Simulation summary

| Crystal | Space group | Case | Functional | Calculated band gap [eV] | experiment |
|---|---|---|---|---|---|
| Sr6Ca2N4Se | R3m | (0001) plane strained biaxially by +0.8% | r2SCANh | 0.90 | - |
| γ-Ge3N4 | Fd-3m | - | HSE | 3.47 | - |
| zinc blende beryllium selenide | F-43m | (111) plane strained biaxially by +1.2% | GW (G0W0 from HSE06) | 4.12 | unstrained BeSe (F-43m): band gap = 4.0 eV |
| CdGaBiSe | R3m | - | AM05 | 0.00 | - |
| BaPdLiGa | R3m | - | GGA-PBEsol | 0.00 | - |
| BaAu2 | P6/mmm | in the BaCu2 lattice | HSE | 0.00 | - |
| AlB3N4 | Pm | [001] axis strained uniaxially by -1.5% | TASK | 4.24 | - |
| tetragonal yttrium dicarbide | I4/mmm | uniaxial [110] strain of +2%, laterally clamped | LDA+SOC | 0.00 | unstrained YC2 (I4/mmm): band gap = 0 eV (a metal, no gap) |
| Cs2ZrCl4Br2 | C2/m | - | DD-RSH-CAM+SOC | 6.12 | - |
| Mg2ZnO3 | I4/mmm | uniaxial [110] strain of +2.4%, laterally clamped | HLE17 | 3.63 | - |
| SrMgAl3 | I-4m2 | - | HSE12 | 0.00 | - |
| CoPt8 | I4/mmm | under 15 GPa | HSEsol | 0.00 | - |
| TiFePt2 | Fmmm | - | r2SCAN+rVV10 | 0.00 | - |
| FeGa2Si | P6_3/mmc | (0001) biaxial strain, ε_∥ = -3.6%, ε_⊥ = 0 | HSE | 0.00 | - |
| GaBNSb | Pmc2_1 | - | r2SCAN+SOC | 0.00 | - |
| NbMoSe3Te | P3m1 | - | optB88-vdW | 0.00 | - |
| HgSc2Se2Te2 | C2 | - | GW (G0W0 from HSE06) | 2.30 | - |
| LaScTa2O8 | C2 | - | HSE | 5.32 | - |
| MgCd3Zn2O6 | P3m1 | - | r²SCAN | 0.46 | - |
| In2Al4AsP3Sb2 | C2 | - | HSE | 1.18 | - |
| LuBrI2 | P2_1/m | - | r2SCAN0 | 4.43 | - |
| MgZnO2 | P-3m1 | under 10 GPa | TPSS | 2.24 | Mg0.5Zn0.5O (alloy): band gap = 4.5 eV (film) |
| InAl3Sb2As2 | Cm | - | B1WC | 0.70 | - |
| Hf3SSe4Te | P3m1 | [11-20] axis strained uniaxially by -0.5% | rVV10 | 0.00 | - |